Simulation summary

formula & symmetry & method & volume [Å³/atom] & experimental value \\
\hline
CaAl$_{2}$Si$_{2}$ & No. 164 & MACE-MPA-0 (machine-learned potential) & 21.0 & volume = 21.11 Å³/atom (diffraction) \\